Q: What does HISS+SOC give for Cs3OI (Pm-3m)?
A: The calculated VBM–CBM gap is 2.1 eV.

Task: estimate the optB88-vdW result for Y3LiAl3Ge2 (yttrium lithium aluminum germanide) (P-62m).
Answer: D(E) averaged from about 0.2 eV below to about 0.2 eV above E_F 0.404 states/eV per atom

Q: What does HSE give for Al2RuCu (Fm-3m)?
A: The bulk elastic modulus is 172 GPa.

Q: What does GGA-PBEsol give for Cr8N (chromium nitride) (Fm-3m)?
A: The ΔE_f is 0.1 eV per atom.

Q: What does GGA-PBEsol give for the Cu-Ir compound CuIr3 (Cmmm) (-1.2% uniaxial strain along [100])?
A: The maximum distance from Cu to its first-shell neighbors is 2.687 Å and the ⟨ε_⊥⟩ is 0.381 %.

Task: estimate the PET-OMat-S (machine-learned potential) result for Ge3SSe2 (C2/m).
Answer: ΔE_f -0.2 eV per atom

Q: What does r2SCAN+D3(BJ) give for ZrSn3Se8 (zirconium tin selenide) (R-3m)?
A: The V/N is 27 A^3/atom.

Task: estimate the Stillinger-Weber (force field) result for Hg3Cd3S4Te2 (P3m1).
Answer: single-crystal elastic constant C44 22.87 GPa, Poisson's ratio (Hill) 0.307, polycrystalline longitudinal elastic wave velocity v_l 3.587 km/s, transverse sound velocity v_t of the polycrystalline aggregate 1.891 km/s and Debye temperature from elastic wave velocities 208.5 K

Task: estimate the PET-MAD-S 1.6 (machine-learned potential) result for TaW2MoN4 (Amm2) (remark: without LO-TO splitting).
Answer: highest optical phonon frequency at Γ 591 cm⁻¹

Task: estimate the MACE-MPA-0 (machine-learned potential) result for MgHf2O5 (Cmcm).
Answer: arithmetic mean of the Voigt and Reuss shear moduli 63.00 GPa, polycrystalline Young's modulus (Hill) 163.3 GPa, maximum zone-centre vibrational frequency of the computational cell 682.0 cm⁻¹, Poisson's ratio (Hill) 0.296, polycrystalline longitudinal elastic wave velocity v_l 5.549 km/s and transverse sound velocity v_t of the polycrystalline aggregate 2.988 km/s

Q: What does PET-OMat-S+D3(BJ) (machine-learned potential) give for Na4BaSb2 (sodium barium antimonide) (R-3m)?
A: The V/N is 30 A^3/atom.

Q: What does PBE0 give for Li3AgSr4As4 (lithium silver strontium arsenide) (I-42m) (remark: doubtful: it includes the strain energy of another functional's geometry)?
A: The E_mix (ref. LiSrAs and AgSrAs, both P4/nmm) is -5.613 meV/atom.

Task: estimate the GGA-PBEsol result for ordered Mg0.4Zn0.6Se0.2Te0.8 (R3m).
Answer: ΔE_f -0.6 eV per atom

Q: What does r²SCAN give for ordered Sn0.25Si0.75O2 (P2/m)?
A: The Debye temperature from elastic wave velocities is 926.9 K.

Q: What does r²SCAN give for LaRu2GeP (I4mm) (+2% biaxial strain in the (001) plane)?
A: The unit-cell parameter a is 4.261 Å, the c-axis lattice parameter is 10.07 Å, the ρ is 8.079 g cm⁻³, the mean nearest-neighbour (NN) spacing is 2.553 Å, the shortest Ge–neighbor distance in the first coordination shell is 2.472 Å and the maximum distance from Ge to its first-shell neighbors is 2.775 Å.

Task: estimate the vdW-DF2 result for InScAl2Sb4 (indium scandium aluminum antimonide) (I-4).
Answer: calculated minimum vertical band gap 0.754 eV

Task: estimate the HSE result for Sb4GaNAs4 (I-4).
Answer: V/N 24 A^3/atom

Task: estimate the HSE result for Ti6AuTe2 (titanium gold telluride) (P-62m).
Answer: calculated VBM–CBM gap 0.0 eV

Q: What does B3PW91 give for Sc2Sr3O5Se (P4/mmm) (on the lattice of Sr3Sc2O5Te)?
A: The calculated minimum vertical band gap is 4.319 eV.

Q: What does r²SCAN give for V2O5 (vanadium oxide) (Fdd2) (remark: without LO-TO splitting)?
A: The highest optical phonon frequency at Γ is 1077 cm⁻¹.
In experiments on V2O5 (Pmmn), the highest zone-centre phonon is 992 cm⁻¹ (Raman spectroscopy).

Task: estimate the GGA-PBEsol result for the Cr-W compound Cr3W5 (Im-3m).
Answer: ΔE_f 0.1 eV per atom

Q: What does GGA-PBEsol give for ReB3 (rhenium boride) (R-3m)?
A: The ΔE_f is -0.1 eV per atom.

Q: What does MACE-MPA-0+D3(BJ) (machine-learned potential) give for MgBa2SeO6 (Fm-3m)?
A: The ΔE_f is -2.3 eV per atom.

Task: estimate the GGA-PBEsol result for LaInSi2 (lanthanum indium silicide) (P-3m1).
Answer: D(E) averaged from about 0.2 eV below to about 0.2 eV above E_F 0.290 states/eV per atom

Q: What does LDA give for SbAsO4 (I41/a)?
A: The calculated VBM–CBM gap is 2.1 eV.

Q: What does CAM-B3LYP give for Ba3GeO (Pm-3m)?
A: The calculated VBM–CBM gap is 2.0 eV.
In experiments on Ba3GeO (Pnma), the optical gap is 0.58 eV (at an unstated temperature, by diffuse reflectance, on a polycrystal).

Task: estimate the GGA-PBEsol result for WZnAl2 (I-4m2).
Answer: V/N 14 A^3/atom

Task: estimate the r²SCAN result for YRhIn2 (Cmcm) (+1.6% biaxial strain in the (100) plane) (remark: without LO-TO splitting).
Answer: highest optical phonon frequency at Γ 177 cm⁻¹

Task: estimate the r²SCAN result for Y2La2O (yttrium lanthanum oxide) (P4/mmm) (on the lattice of Y2Sc2O).
Answer: D(E) averaged from about 0.2 eV below to about 0.2 eV above E_F 0.948 states/eV per atom, isotropically averaged Drude plasma energy 4.295 eV, in-plane Drude plasma frequency 4.370 eV, ω_p ∥ c 4.143 eV, (ρλ)_avg over directions 12.48 10⁻¹⁶ Ω m² and product of resistivity and electron mean free path in the ab plane 12.75 10⁻¹⁶ Ω m²

Q: What does GGA-PBEsol give for TiTaGe (titanium tantalum germanide) (P4/nmm)?
A: The D(E) averaged from about 0.4 eV below to about 0.4 eV above E_F is 0.610 states/eV per atom and the maximum zone-centre vibrational frequency of the computational cell is 278.4 cm⁻¹.

Task: estimate the PBEsol+DMFT result for the Al-Co-Ru-Ni compound AlCoRuNi (Pmmm).
Answer: calculated VBM–CBM gap 0.0 eV

Task: estimate the HSE result for ceria (CeO2) (Fm-3m) (+3% shear strain between [001] and [110]).
Answer: calculated VBM–CBM gap 3.5 eV
As measured, unstrained CeO2 (Fm-3m) has a band gap of 3.2 eV (approximate value).